Calculated properties

| Crystal | Space group | System | experimental value | Functional | Remark | Result |
|---|---|---|---|---|---|---|
| ZnH2O2 | - | sheet | - | PBEsol+U | doubtful | harmonic average of the effective mass of holes over crystal directions 1.318 m0 |
| Ga₃InAl₂As₆ | P31m, #157 | (0001) biaxial strain, ε = +1.6% | - | GGA-PBEsol | doubtful: the gap is so narrow that the bands may be inverted | harmonic average of the effective mass of holes over crystal directions 0.077 m0 |
| AgH₄InO₄ | P2/m, #10 | - | - | revPBE+D3(BJ) | doubtful | harmonic average of the effective mass of holes over crystal directions 2.930 m0 |
| MgSeO₄ | Cmcm, #63 | - | - | GGA-PBEsol | - | harmonic average of the effective mass of holes over crystal directions 2.039 m0 |
| CdSn2O3 | C2/m | -2.4% uniaxial strain along [010] | - | r²SCAN+D3(BJ)-ATM | - | harmonic average of the effective mass of holes over crystal directions 1.479 m0; total energy per atom referenced to zero strain 5.095 meV atom⁻¹; uniaxial tensile stress (negative in compression) -3.920 GPa |
| Cu₂SiO₃ | Cmc2₁, #36 | - | - | GGA-PBE | doubtful | harmonic average of the effective mass of holes over crystal directions 2.109 m0 |
| Sc2GaAlO6 | R3 | - | - | PW91 | - | harmonic average of the effective mass of holes over crystal directions 1.629 m0 |
| LuCuSSe | I41md | - | - | GGA-PBE | - | harmonic average of the effective mass of holes over crystal directions 0.716 m0 |
| o-HfO₂ | Pca2₁, #29 | [100] axis strained uniaxially by -1% | - | GGA-PBEsol | - | harmonic average of the effective mass of holes over crystal directions 1.843 m0; total energy per atom referenced to zero strain 1.112 meV atom⁻¹; uniaxial tensile stress (negative in compression) -3.303 GPa |
| AlBiSc₂O₆ | P-6m2, #187 | - | - | LDA | - | harmonic average of the effective mass of holes over crystal directions 0.737 m0 |
| MgPbSSe | Pmm2, #25 | - | - | GGA-PBE | - | harmonic average of the effective mass of holes over crystal directions 0.340 m0; shear modulus (VRH average) 20.59 GPa; VRH-averaged elastic modulus E 52.16 GPa; Poisson's ratio (Hill) 0.266; longitudinal acoustic velocity (polycrystalline average) 3.474 km s⁻¹ |
| SnTeO4 | Cmmm | - | - | LDA | - | harmonic average of the effective mass of holes over crystal directions 0.614 m0 |
| YAl2N3 | Cmc21 | +2% uniaxial strain along [010], other dimensions held | - | GGA-PBE | - | harmonic average of the effective mass of holes over crystal directions 1.393 m0 |
| ordered PbS₀.₅Te₀.₂₅Se₀.₂₅ | Pm, #6 | - | - | r²SCAN+rVV10 | doubtful | harmonic average of the effective mass of holes over crystal directions 0.241 m0 |
| Al₅NP₄ | Imm2, #44 | - | - | PBE+D3(BJ) | - | harmonic average of the effective mass of holes over crystal directions 0.443 m0 |
| Bi₂ScSbTe₆ | R3m, #160 | (0001) biaxial strain, ε = -1.2% | - | LDA | - | harmonic average of the effective mass of holes over crystal directions 0.119 m0 |
| scheelite-type ZrSiO₄ | - | (100) biaxial strain, ε = -1% | - | GGA-PBEsol | - | harmonic average of the effective mass of holes over crystal directions 1.371 m0; total energy per atom referenced to zero strain 2.684 meV atom⁻¹; mean biaxial stress (tension positive) -4.105 GPa |
| alpha-PbCsBr₃ | - | [110] axis strained uniaxially by +3% | unstrained PbCsBr3 (Pnma): hole mass 0.26 m_e (angle-resolved photoelectron spectroscopy) | r²SCAN | - | harmonic average of the effective mass of holes over crystal directions 0.180 m0; total energy per atom referenced to zero strain 1.841 meV atom⁻¹; uniaxial tensile stress (negative in compression) 0.499 GPa |
| SnHfO₄ | P4/mmm, #123 | - | - | GGA-PBEsol | - | harmonic average of the effective mass of holes over crystal directions 0.902 m0 |
| SnGe2Si3N8 | Pm | +1.2% biaxial strain in the (001) plane | - | GGA-PBE | doubtful | harmonic average of the effective mass of holes over crystal directions 1.345 m0 |
| ScGe2SbSe5 | P3m1 | - | - | rev-vdW-DF2 | - | harmonic average of the effective mass of holes over crystal directions 0.856 m0 |
| ScIn₃O₆ | R32, #155 | - | - | GGA-PBE | doubtful | harmonic average of the effective mass of holes over crystal directions 1.907 m0 |
| In₂GeSiO₇ | Cm, #8 | [100] axis strained uniaxially by -1.5% | - | PBE+D3(BJ) | doubtful | harmonic average of the effective mass of holes over crystal directions 2.125 m0 |
| AlGa₂LuO₆ | R3, #146 | - | - | r²SCAN | - | harmonic average of the effective mass of holes over crystal directions 2.740 m0; shear modulus (VRH average) 91.19 GPa; VRH-averaged elastic modulus E 237.4 GPa; c11 372.0 GPa; c12 176.3 GPa |